DFT results

r²SCAN run on AcVO3 (I4/mcm) finished: calculated density = 8.65 g/cm^3, energy relative to the most stable decomposition products = -160 meV/atom, atomization energy per atom = 6.63 eV atom⁻¹
G0W0 from r2SCAN run on HfTa7SbTeO25 (Amm2) finished: electron energy at the onset of rapid impact ionization from G0W0 = 10.7 eV, onset energy of fast impact ionization for holes (G0W0) = 6.7 eV, G0W0 quasiparticle lifetime of electrons 15 eV above the conduction band minimum = 2.34 fs, theoretical G0W0 band gap used for the impact ionization rates = 1.56 eV
r2SCAN+rVV10 run on Ag4Sn (R-3m) finished: net spin moment = 0.0 μB per atom
r²SCAN run on TaW (Pm-3m) finished: √⟨v_F²⟩ = 7.21 10⁵ m/s, unscreened plasma frequency along a = 8.06 eV, Drude plasma frequency for E ∥ b = 8.06 eV, c-axis plasma frequency = 8.06 eV
GGA-PBEsol run on Zr3Cu2AlN (Fd-3m), (211) surface finished: E_surf = 2.1 J/m^2
Boltzmann equation in PET-MAD, on a structure that the potential relaxed and DFT didn't run on rhombohedral lanthanum aluminium oxide, temperature: 300, grain: 20 finished: directionally averaged lattice contribution to the thermal conductivity at 300 K (MLFF + BTE) = 11.84 W m-1 K-1, κ_L along the highest-κ_L direction (BTE, MLIP, 300 K) = 12.92 W m-1 K-1, lowest directional lattice thermal conductivity at 300 K from the Boltzmann transport equation with a machine-learning interatomic potential = 11.29 W m-1 K-1, ratio of maximum to minimum directional lattice thermal conductivity at 300 K from the Boltzmann transport equation with a machine learning interatomic potential = 1.14, isotopically pure mean κ_L at 300 K (MLIP, BTE) = 11.85 W m-1 K-1, MLIP-predicted mean relative line width of the phonon modes at 300 K from the Peierls-Boltzmann equation = 2.10 %; vs experimental value: thermal conductivity 9 W/(m K) (295 K)
HSE run on RaHfTe3 (Pnma) finished: theoretical energy gap = 0.8 eV
r²SCAN run on rock salt scandium monoarsenide (Fm-3m) finished: theoretical energy gap = 0.0 eV; vs experimental value: band gap 0 eV (metallic, no gap)
HSE run on Dy6BiO12 (R-3) (remark: 4f levels left out) finished: theoretical energy gap = 1.4 eV
G0W0 with spin-orbit coupling run on CsBa2SiO4F (I4/mcm) finished: theoretical energy gap = 7.0 eV
HSEsol run on NaN3H (P1) finished: E_f = -0.2 eV atom⁻¹
r²SCAN run on Nb2BSe (P63/mmc) finished: mean interband contribution to Im ε between 800 and 2500 nm = 33.3, average 700–1350 nm optical absorption per particle volume for a small spherical nanoparticle in water = 5.8 μm² per μm³, average 400–700 nm optical absorption per particle volume for a small spherical nanoparticle in water = 14.6 μm² per μm³